GGA-PBEsol predicts that GaAl$_{3}$O$_{6}$ (R3) (uniaxial [0001] strain of +3%) has a mean electron effective mass of 0.37 m_e. Experiment gives Ge (Fd-3m) a shear modulus of 53 GPa, a Young's modulus of 138 GPa, a C11 of 128.53 GPa (single crystal, 293 K, high purity), a C12 of 48.3 GPa (single crystal, 298 K, adiabatic) and a C44 of 66.66 GPa (single crystal, 298 K). DFT-LDA predicts that Ge-I has a shear modulus (Hill average) of 55.35 GPa, a Young's modulus (Hill average) of 132.5 GPa, an elastic constant C11 of 128.0 GPa, an elastic constant C12 of 45.39 GPa and an elastic constant C44 of 67.34 GPa. GGA-PBEsol gives ScNbB$_{2}$ (Pmc2$_{1}$) a volume of 12 Å³/atom. PBE+D3(BJ) predicts that ZrPtSe$_{4}$ (P$\bar{3}$m1) (-0.8% (0001) biaxial strain) has a lattice constant a of 3.699 Å, a lattice constant c of 11.14 Å, a density of 7.570 g/cm³, a mean distance to the nearest neighbour of 2.596 Å, a shortest distance from Pt to its first shell of neighbours of 2.509 Å and a longest distance from Pt to its first shell of neighbours of 2.509 Å. GGA-PBEsol predicts that NbMoAl10 (R-3) has a density of states within about 0.4 eV of the Fermi level of 0.226 states/eV per atom. PBE+D3 gives Ga2Al2B3As7 (I-4m2) (at 5 GPa) a hole mass (harmonic mean over directions) of 0.208 m_e. WC gives TiMoRu$_{3}$Ir$_{3}$ (P4mm) (using the TiMoRu$_{3}$Ni$_{3}$ cell parameters) a density of states within about 0.2 eV of the Fermi level of 0.713 states/eV per atom. DFT-LDA gives WMoSe$_{2}$Te$_{2}$ (P3m1) (+1.5% (0001) biaxial strain) a theoretical smallest direct gap of 0.369 eV. SevenNet-l3i5 (machine-learned potential) gives CdInAlO4 (Imma) a shear modulus (Hill average) of 56.07 GPa and a Young's modulus (Hill average) of 149.2 GPa. As measured, unstrained InCrO3 (Pnma) has an ordered moment of 2.5 μB (for Cr, 1.5 K, neutron powder diffraction). vdW-DF2 gives InCrO$_{3}$ (R3c) (-2% (10$\bar{1}$0) biaxial strain) a largest spin moment on one atom of 2.790 μB. WC gives HfZrO4 (Cmmm) (remark: doubtful: it includes the strain energy of another functional's geometry) an energy relative to the P21/c structure of 0.53 meV/atom. r²SCAN predicts that NbNiCu$_{2}$ (F$\bar{4}$3m) has a formation energy of 0.0 eV/atom. r²SCAN gives Pb$_{2}$TiSnO$_{6}$ (Fm$\bar{3}$m) a hole mass (harmonic mean over directions) of 0.844 m_e. HSE gives CuSbI4 (P2/m) a theoretical smallest direct gap of 0.872 eV. PET-OMat-S (machine-learned potential) predicts that CoCu (P$\bar{6}$m2) (uniaxial [11$\bar{2}$0] strain of +1.6%) has a volume of 11 Å³/atom. GGA-PBEsol predicts that BaSr$_{3}$Si$_{4}$N$_{8}$ (Cm) (+3% (001) biaxial strain) has a hole mass (harmonic mean over directions) of 0.847 m_e, an energy relative to the unstrained cell of 16.57 meV/atom and a mean in-plane stress, positive in tension of 6.098 GPa.